First-principles data

Ga₂TeSe (R3m), -1.5% (0001) biaxial strain, out-of-plane dimension fixed by PBE+D3(BJ) -> total energy per atom referenced to zero strain 4.397 meV atom⁻¹, ⟨σ∥⟩ (tension positive) -1.640 GPa
wurtzite indium monophosphide (P6₃mc) by GW (G0W0@LDA) -> computed band gap Eg 1.02 eV [experiment: InP (P63mc): band gap 1.42 eV (nanostructure, 300 K, photoluminescence)]
zinc orthosilicate (Pbam) by HSE06@PBE -> computed band gap Eg 4.24 eV [experiment: Zn2SiO4 (willemite, R-3): band gap 5.4 eV]
yttrium orthotantalate (P2₁), +1% (010) biaxial strain by GGA-PBE -> computed band gap Eg 3.23 eV [experiment: unstrained YTaO4 (phase not stated): optical gap 5.0 eV (luminescence excitation spectrum)]
Sc₂Mo₄Al₃C₃ (Cmcm), +1.6% (001) biaxial strain by GGA-PBE -> density of electronic states g(E) within roughly 0.4 eV on either side of the Fermi level 0.600 states/eV per atom, total energy per atom referenced to zero strain 5.752 meV atom⁻¹, ⟨σ∥⟩ (tension positive) 4.204 GPa
TaMoIrCo₅ (Amm2), +3% (001) biaxial strain by GGA-PBE -> net magnetic moment μ 0.28 μB/atom
VReSe₂S₂, nanosheet, uniaxial ΔL/L0 = +1% along the in-plane direction orthogonal to a shortest lattice vector by r2SCAN meta-GGA (remark: doubtful) -> electron affinity (EA) 4.45 eV
ice VIII (H2O) (I41/amd) by GW (G0W0@PBE) -> computed band gap Eg 8.61 eV [experiment: H2O (ice, P63/mmc): optical gap 7.4 eV (ultraviolet absorption edge)]
tetragonal Ruddlesden–Popper La-4310, +0.8% (001) biaxial strain by PET-OMat-S (machine-learned potential) -> volume 12.5 Å^3/atom [experiment: unstrained La4Ni3O10 (Cmce): volume 12.16 Å³/atom (diffraction)]
Ga₂In₃P₅ (Imm2) by HSE06@PBE -> computed band gap Eg 1.72 eV
YSc₂In₂N₅ (Cm), +2% (001) biaxial strain by GGA-PBEsol -> longest Y–neighbour distance in the first coordination sphere 2.415 Å, strain perpendicular to the (001) plane -1.446 %
Zr₃NbC₄ (R3̄m), -1% (0001) biaxial strain by r2SCAN meta-GGA -> density of electronic states g(E) within roughly 0.2 eV on either side of the Fermi level 0.245 states/eV per atom, total energy per atom referenced to zero strain 4.593 meV atom⁻¹, ⟨σ∥⟩ (tension positive) -5.729 GPa